Formula; Space group; Method; Volume [A^3/atom]; experimental value
LiGeSiN3; Cc, monoclinic; GGA-PBE; 10.6; -
AgMnCl3; Cmcm, orthorhombic; r²SCAN; 21.1; -
Yb4Sn2O; I4/mmm; r²SCAN; 24.9; -
LiBPO4F; Cc, monoclinic; r²SCAN; 11.0; -
Sr2MgReO6; I4/m, tetragonal; r²SCAN; 12.2; Sr2MgReO6 (I4/mmm): volume 12.30 Å³/atom (diffraction)
ordered K0.5Na0.5CrS2; Imma, orthorhombic; GGA-PBE; 19.1; -
NiFe2F8; C2/m, monoclinic; r2SCAN+U; 12.4; -
GaSiS; R-3m; r2SCAN+rVV10; 21.3; -
KLiMgSi; F-43m, cubic; r²SCAN; 21.2; -
Ta2VSiC; Cmcm, orthorhombic; GGA-PBE; 13.6; -
TlVMo3S8; R-3m, rhombohedral; r2SCAN+rVV10; 21.9; -
Sc2Rh5BeB2; P4/mbm, tetragonal; r²SCAN; 12.5; -
KMnBi; P4/nmm, tetragonal; GGA-PBE; 31.4; -
Fr2NaAcCl6; R-3, rhombohedral; HSE; 36.1; -
LaMn2GeSi; I4mm, tetragonal; r²SCAN; 19.1; -
La4CdZnO6S2; I-4m2; r²SCAN; 17.7; -
KBaLu3O6; C2, monoclinic; r²SCAN; 16.6; -
AgNiAsO4; R-3, rhombohedral; r2SCAN+U; 13.5; -
ordered Rb1.5K0.5AuSb; Pm, monoclinic; r²SCAN; 37.0; -
ReGaSi; P4/nmm, tetragonal; r²SCAN; 13.6; -
Pd8PtAs; C2/m, monoclinic; GGA-PBE; 15.4; -
La3TlGe; P63/mmc; r²SCAN; 31.1; -
BeSe; P42/mnm, tetragonal; HSEsol; 17.6; -
ZrI; R-3m, rhombohedral; r2SCAN+D3; 29.3; -